First-principles data

CuPd2Zn (space group Fm-3m), (110)-plane biaxial strain: -0.8% by hybrid DFT (HSE06) (remark: without LO-TO splitting) => maximum zone-center phonon frequency (no LO-TO splitting) 217 cm-1
AlTlZnSeTe3 (space group P1) by DFT (PBEsol) => lowest zone-centre optic mode frequency (negative when imaginary) 47.43 cm-1
SnPdAg (space group R-3m) by DFT (r2SCAN) => D(E) averaged from about 0.2 eV below to about 0.2 eV above EF 0.368 states/eV per atom, polarization-averaged intraband plasma energy 5.913 eV, ωp (basal plane) 6.571 eV, Drude ħω_p (c-axis component) 4.304 eV, direction-averaged ρλ 12.71 10⁻¹⁶ Ω m², ρλ figure of merit for basal-plane transport 10.72 10⁻¹⁶ Ω m²
AlGaInP3 (space group C2221), using the InGaAlAs3 cell parameters by GW (G0W0@r²SCAN) => theoretical energy band gap 1.83 eV
Y2LiSn (space group P4/mmm) by LDA (VWN) => D(E) averaged from about 0.2 eV below to about 0.2 eV above EF 0.838 states/eV per atom, average Fermi velocity 3.032 10⁵ m/s
In2ScYN4 (space group Cmmm) by DFT (r2SCAN) (remark: without LO-TO splitting) => maximum zone-center phonon frequency (no LO-TO splitting) 602 cm-1
Ga6HfY (space group P4/mmm) by hybrid DFT (HSE06) (remark: doubtful) => D(E) averaged from about 0.2 eV below to about 0.2 eV above EF 0.158 states/eV per atom
Cd6S5Se (space group Pmm2) by r²SCAN+D4 => theoretical energy band gap 1.34 eV
kyawthuite (SbBiO4) (space group C2/c) by DFT (r2SCAN) => volume per atom 13.5 A^3/atom [measured: volume 12.86 Å³/atom (293 K, diffraction)]
Al2TiHf (space group P4/mmm), applied [001]–[110] shear of +4.5% by PET-MAD-S 1.6 (machine-learned potential) (remark: without LO-TO splitting) => maximum zone-center phonon frequency (no LO-TO splitting) 335 cm-1
PdRb2S2 (space group Immm), +1% uniaxial deformation along [100] by PBEsol+DMFT => largest paramagnetic-state d-shell local moment at long times 0.008 μB, largest instantaneous d-shell moment m_inst 0.789 μB
Tl2VF4 (space group I4/mmm), +2.4% biaxial (001) strain at constant perpendicular cell length by rMS-RPBEl => magnetic moment per atom 0.43 μB per atom